- Rb3MnRh2Sn5O16 (P-1): r²SCAN formation energy -1.71 eV per atom
- MnTi2O5 (C2/c): r²SCAN formation energy -2.98 eV per atom
- orthorhombic Ti3Ta5Ir8Cu3Si8 (Amm2, orthorhombic), (100) face: r²SCAN surface energy 2.25 J/m²
- orthorhombic CaPdAs (Pnma, orthorhombic), (101) face: RPBE adsorption energy of H by RPBE -0.06 eV
- triclinic PbLu15W7TcO48 (P1, triclinic): r2SCANh theoretical band gap 1.84 eV
- wurtzite BeTe (P63mc, hexagonal): r2SCAN's harmonic phonons zero-point shift of the gap at a fixed lattice, with r2SCAN's phonons -90 meV, shift of the gap at 300 K at a fixed lattice, with r2SCAN's phonons -146 meV
- K15Ga7Al8O28(NH2)F3 (P1): the Bethe-Salpeter equation (on r2SCAN's bands) binding energy of the lowest singlet exciton by the Bethe-Salpeter equation 1.035 eV, separation of the lowest singlet from the first that isn't dark 0.000 meV, height of the lowest singlet exciton above the lowest triplet 296.5 meV
- rhombohedral CaMgS2 (R-3m, rhombohedral): r2SCAN with spin-orbit coupling split-off energy of the valence edge in r2SCAN 0.090 eV, spin splitting at the valence edge in r2SCAN 0.000 meV, linear coefficient of the valence edge's spin splitting in r2SCAN 0.00 eV Å, share of Rashba's pattern in the valence edge's spins in r2SCAN 0.00 %, spin splitting at the conduction edge in r2SCAN 0.000 meV
- monoclinic TaSbO4 (C2/c, monoclinic): r²SCAN volume 13.7 Å³ per atom; vs experiment: TaSbO4 (Pnna): volume = 13.37 Å³/atom (diffraction)
- Co2Al3Te8 (P-3m1): r2SCAN+rVV10 density 5.62 g/cm³, energy above competing phases 110 meV/atom, cohesive energy 3.45 eV/atom, states at Fermi level 0.16 per eV per atom
- orthorhombic LaPtAu (Pmma, orthorhombic): HSE theoretical band gap 0.00 eV
- trigonal In34WN36 (P3, trigonal): r²SCAN shear modulus 54 GPa, Young's modulus 143 GPa
- Ba4Ta2O9 (P321): HSE theoretical band gap 5.68 eV
- cubic Zn4In6Se13 (I-43m, cubic), (211) face: r²SCAN (remark: perhaps lowered by a distortion) surface energy 0.18 J/m²
- triclinic CsFeSi2O6 (P1, triclinic): r2SCAN+U magnetic moment 0.00 μB per atom
- NaBC (P-6m2), interstitial H: the study of a defect (r2SCAN, against HSE06's band edges) defect's formation energy in mid-gap, under the growth that favours it 2.10 eV
- monoclinic ordered Sb2Te0.5Se2.5 (Cm, monoclinic): HSE theoretical band gap 0.77 eV
- tetragonal Ba4Ta7O15 (P4/mmm, tetragonal): r²SCAN theoretical band gap 0.00 eV
- Mo3B2 (P4/mbm), (211) surface: r²SCAN surface energy 2.85 J/m²
- monoclinic Ba2Ca2MgSi2N6 (C2/c, monoclinic): r²SCAN volume 15.3 Å³ per atom
- orthorhombic ZnAlCrS4 (Imma, orthorhombic): r²SCAN largest atomic moment 2.75 μB, magnetisation 0.00 T, lead of parallel spins over the best other order -9 meV per magnetic atom
- CdI2-type NiTe2: r²SCAN bulk modulus 44 GPa; vs experiment: bulk modulus = 53.3 GPa (synchrotron powder XRD at room temperature)
- monoclinic KCuS4 (C2/c, monoclinic): HSE theoretical least direct gap 2.67 eV, density 2.55 g/cm³, energy above competing phases 59 meV/atom
- monoclinic Sc5Zr2WN8 (C2/m, monoclinic): GGA-PBEsol shear modulus 178 GPa, Young's modulus 432 GPa
- trigonal Hf15N16 (P-3m1, trigonal): r2SCAN+rVV10 formation energy -1.96 eV per atom
- monoclinic Sr3Mg4ON4 (P2/m, monoclinic): HSE theoretical least direct gap 2.98 eV
- scheelite-type NaBiMo2O8 (I-4, tetragonal): r2SCAN+rVV10 theoretical band gap 2.80 eV
- Ni3Ge2 (R-3m), interstitial C: r²SCAN binding energy of one added C atom -1.96 eV, volume that one added C atom takes up 12.6 Å³, change of the cell's net moment with one C atom added 0.00 μB
- monoclinic Ag2Cd2P3S9 (C2, monoclinic): HSE theoretical least direct gap 3.01 eV, density 3.51 g/cm³, energy above competing phases 4 meV/atom
- orthorhombic SrCaSi (Pnma, orthorhombic): DD-RSH-CAM with spin-orbit coupling theoretical band gap 0.80 eV
- tetragonal K2Ag8MnAl5F28 (P4/m, tetragonal): r2SCAN+rVV10 (remark: the magnetic order is undecided) largest atomic moment 3.24 μB, magnetisation 0.08 T, lead of parallel spins over the best other order 0.0 meV per magnetic atom
- orthorhombic Ag2SO4 (Fddd): r2SCAN+rVV10 magnetic moment 0.00 μB per atom